PbCl2-type SnCl2: calculated and measured properties

### Formation energy
| source | value | notes |
|---|---|---|
| HSE06, corrected for spin-orbit coupling | -1.019 eV/atom | calculated |
| DFT (PBE) | -1.047 eV/atom | calculated |
| DFT-LDA | -1.194 eV/atom | calculated |
| PBE0 | -1.033 eV/atom | calculated |
| r²SCAN+rVV10, corrected for spin-orbit coupling | -1.208 eV/atom | calculated |
| r²SCAN0 | -1.107 eV/atom | calculated |
| MACE-MPA-0 (a learned potential that was trained on PBE), at its own relaxed structure and not DFT's | -1 eV/atom | calculated |
| HSEsol | -1.043 eV/atom | calculated |
| revPBE+D3 | -1.159 eV/atom | calculated |
| DFT (PBEsol) | -1.055 eV/atom | calculated |
| HSE06+D3 | -1.148 eV/atom | calculated |
| vdW-DF2 | -1.309 eV/atom | calculated |
| r2SCAN meta-GGA | -1.143 eV/atom | calculated |
| HSE06 hybrid DFT | -1.029 eV/atom | calculated |
| measured | -79.1 kcal/mol, or -1.14 eV/atom | formation enthalpy, 298 K |
| measured | -339.3 kJ/mol, or -1.1723 eV/atom | formation enthalpy, 298 K |
| measured | -325.1 kJ/mol, or -1.123 eV/atom | formation enthalpy, 298 K, tabulated standard enthalpy of formation |

### Density
| source | value | notes |
|---|---|---|
| DFT (PBEsol) | 4.153 g/cm³ | calculated |
| r²SCAN+rVV10 | 4.01 g/cm³ | calculated |
| rVV10 | 3.976 g/cm³ | calculated |
| optB86b-vdW | 4.06 g/cm³ | calculated |
| rev-vdW-DF2 | 4.055 g/cm³ | calculated |
| measured | 3.95 g/cm³ | given as specific gravity |
| measured | 3.9 g/cm³ | orthorhombic |
| measured | 3.951 g/cm³ | - |

### Bulk modulus
| source | value | notes |
|---|---|---|
| r²SCAN+rVV10 | 21 GPa | calculated |
| measured | 27.9 GPa | cotunnite, 300 K, high-pressure powder XRD |
| measured | 31 GPa | powder, high-pressure XRD equation of state |

### Cohesive energy
| source | value | notes |
|---|---|---|
| r²SCAN+rVV10 | 3.25 eV/atom | calculated |
| r2SCAN meta-GGA | 3.07 eV/atom | calculated |
| AFQMC, on the r²SCAN+rVV10 structure | 3.26 eV/atom | calculated |
| diffusion Monte Carlo, on the r²SCAN+rVV10 structure | 3.11 eV/atom | calculated |
| RPA, on the r²SCAN+rVV10 structure | 3 eV/atom | calculated |
| measured | 207.9 kcal/mol, or 3.005 eV per atom | atomization energy from thermochemical data |

### Volume
| source | value | notes |
|---|---|---|
| vdW-DF2 | 29.3 Å³/atom | calculated |
| DFT (PBEsol) | 25.58 Å³/atom | calculated |
| r²SCANh | 28.09 Å³/atom | calculated |
| DFT (PBE) | 30.85 Å³/atom | calculated |
| DFT-LDA | 23.86 Å³/atom | calculated |
| HSE06+D3 | 25.66 Å³/atom | calculated |
| vdW-DF | 29.15 Å³/atom | calculated |
| r2SCAN meta-GGA | 27.8 Å³/atom | calculated |
| PBE0 | 29.96 Å³/atom | calculated |
| vdW-DF3-opt2 | 25.72 Å³/atom | calculated |
| rev-vdW-DF2 | 26.1 Å³/atom | calculated |
| BEEF-vdW | 31.05 Å³/atom | calculated |
| PET-OMat (a learned potential that was trained on PBE), at its own relaxed structure and not DFT's | 30.79 Å³/atom | calculated |
| HSE06 hybrid DFT | 29.66 Å³/atom | calculated |
| measured | 26.49 Å³/atom | diffraction |

### Band gap
| source | value | notes |
|---|---|---|
| CAM-B3LYP, on the r²SCAN+rVV10 structure | 6.71 eV | calculated |
| rev-vdW-DF2 | 2.63 eV | calculated |
| evGW@r²SCAN | 4.33 eV | calculated |
| DFT (PBEsol) | 2.93 eV | calculated |
| PBE0 | 4.66 eV | calculated |
| DD-r²SCANH with spin-orbit coupling | 4.56 eV | calculated |
| evGW0, on the r²SCAN+rVV10 structure | 4.97 eV | calculated |
| DFT-LDA | 2.83 eV | calculated |
| DD-r²SCANH with spin-orbit coupling, on the r²SCAN+rVV10 structure | 4.56 eV | calculated |
| HSE06, corrected for spin-orbit coupling | 3.91 eV | calculated |
| HSE06 hybrid DFT | 3.91 eV | calculated |
| HSEsol | 3.80 eV | calculated |
| DFT (PBE) | 3.13 eV | calculated |
| r2SCAN meta-GGA | 3.40 eV | calculated |
| measured | 3.9 eV | 300 K, diffuse reflectance |